Calculated properties

crystal  symmetry  system  functional  result  lab value
delafossite cuprous aluminate  R3̄m, no. 166  -  DFT (PBE)  Hill shear modulus 80.71 GPa; E_VRH 207.9 GPa; single-crystal elastic constant C11 278.0 GPa; single-crystal elastic constant C12 69.58 GPa; single-crystal elastic constant C13 78.85 GPa  -
gallium arsenide  -  -  DFT-LDA  Hill shear modulus 44.43 GPa; E_VRH 111.5 GPa; single-crystal elastic constant C11 117.0 GPa; single-crystal elastic constant C12 55.36 GPa; single-crystal elastic constant C44 56.77 GPa  shear modulus 46.6 GPa, Young's modulus 118 GPa, C11 118.8 GPa (single crystal, 298 K, adiabatic), C12 53.8 GPa (zinc blende, 300 K), C44 59.4 GPa (at room temperature, on a single crystal)
ordered Hg₀.₅Zn₀.₅S  P6₃mc, no. 186  -  PET-OMat-S (machine-learned potential)  Hill shear modulus 22.81 GPa; E_VRH 60.39 GPa; single-crystal elastic constant C11 83.63 GPa; single-crystal elastic constant C12 42.97 GPa; single-crystal elastic constant C13 38.51 GPa; single-crystal elastic constant C33 109.2 GPa  -
ordered CdS₀.₂₅Se₀.₅Te₀.₂₅  P3m1, no. 156  -  Stillinger-Weber (force field)  Hill shear modulus 28.33 GPa; E_VRH 71.69 GPa; single-crystal elastic constant C11 87.86 GPa; single-crystal elastic constant C12 32.28 GPa; single-crystal elastic constant C13 30.03 GPa; single-crystal elastic constant C33 97.90 GPa  -
Co1 Fe6 Mn1 Pt2  P4mm, no. 99  -  PET-OMat-S (machine-learned potential)  Hill shear modulus 75.03 GPa; E_VRH 197.3 GPa; single-crystal elastic constant C11 264.4 GPa; single-crystal elastic constant C12 120.1 GPa; single-crystal elastic constant C13 152.1 GPa; single-crystal elastic constant C33 223.7 GPa  -
As1 Ca1 In2 P1  P6₃mc, no. 186  -  SevenNet-0 (machine-learned potential)  Hill shear modulus 23.84 GPa; E_VRH 61.94 GPa; single-crystal elastic constant C11 91.47 GPa; single-crystal elastic constant C12 38.08 GPa; single-crystal elastic constant C13 30.43 GPa; single-crystal elastic constant C33 82.74 GPa  -
ordered Rb₀.₅Li₀.₅TaO₃  Fm3̄m, no. 225  under 2.5 GPa  PET-OMat-S (machine-learned potential)  Hill shear modulus 119.3 GPa; E_VRH 298.6 GPa; single-crystal elastic constant C11 437.9 GPa; single-crystal elastic constant C12 80.89 GPa; single-crystal elastic constant C44 90.67 GPa; ν_VRH 0.251  -
ordered Mg₀.₇₅Zn₀.₂₅O  R3̄m, no. 166  -  DFT (PBEsol)  Hill shear modulus 102.2 GPa; E_VRH 253.9 GPa; single-crystal elastic constant C11 320.1 GPa; single-crystal elastic constant C12 91.51 GPa; single-crystal elastic constant C13 80.24 GPa  -
cadmium telluride  -  -  SevenNet-0 (machine-learned potential)  Hill shear modulus 10.02 GPa; E_VRH 27.39 GPa; single-crystal elastic constant C11 42.66 GPa; single-crystal elastic constant C12 30.12 GPa; single-crystal elastic constant C44 13.72 GPa; ν_VRH 0.367  shear modulus 14.2 GPa, Young's modulus 37 GPa (zincblende), C11 53.5 GPa (300 K), C12 36.8 GPa (298 K), C44 20.18 GPa (zinc blende, 298 K), Poisson's ratio 0.4
Hg2Zn2S3Se  P3m1  -  Stillinger-Weber (force field)  Hill shear modulus 26.65 GPa; E_VRH 71.68 GPa; single-crystal elastic constant C11 111.9 GPa; single-crystal elastic constant C12 58.85 GPa; single-crystal elastic constant C13 56.65 GPa; single-crystal elastic constant C33 124.0 GPa  -
Cu1 Li1 O1  Cmme, no. 67  -  MACE-MPA-0 (machine-learned potential)  Hill shear modulus 14.57 GPa; E_VRH 40.90 GPa; ν_VRH 0.404; vL (polycrystal) 4.955 km/s; isotropic aggregate VS 1.988 km/s; θD from the mean sound velocity 285.2 K  -
zirconium germanate  C2/m, no. 12  -  MACE-MPA-0 (machine-learned potential)  Hill shear modulus 25.39 GPa; E_VRH 71.43 GPa; ν_VRH 0.407; vL (polycrystal) 5.876 km/s; isotropic aggregate VS 2.328 km/s; θD from the mean sound velocity 330.1 K  -